Calculated properties

When Sr2PbF8 (Cm) is calculated with DFT-HSE06, the theoretical bandgap is 4.35 eV.
When Rb2SCl4 (I4/mmm) is calculated with r2SCAN+rVV10, the theoretical bandgap is 2.49 eV.
When Gd2Cl5 (P21/m) is calculated with DFT-HSE06, the theoretical bandgap is 1.36 eV.
We ran DFT-HSE06 on Ca2CuFeO3S (P4/nmm) and found that its theoretical bandgap is 2.55 eV.
When BaCu2GeS4 (I222) is calculated with DFT-r2SCAN, the theoretical bandgap is 0.89 eV. In experiments on BaCu2GeS4 (P3121), the band gap is 2.49 eV (UV-vis diffuse reflectance).
We ran GW (G0W0@r2SCAN) on dinickel orthosilicate spinel and found that its theoretical bandgap is 5.24 eV.
When La2PdIn8 (P4/mmm) is calculated with DFT-r2SCAN, the theoretical bandgap is 0.00 eV.
When PtAu2Zn (P4mm) is calculated with DFT-r2SCAN, the theoretical bandgap is 0.00 eV.